PET-OMat (a learned potential that was trained on PBE), at its own relaxed structure and not DFT's run on CoGa3 in P4_2/mnm, #136 finished: volume = 16 Å³/atom; vs experiment: volume = 15.64 Å³/atom (diffraction)